C18H16O6 (P-1): calculated and measured properties

### Volume
| source | value | notes |
|---|---|---|
| experiment | 9.57 Å³/atom | 223 K, diffraction |
| r²SCAN+rVV10 | 9.08 Å³/atom | calculated |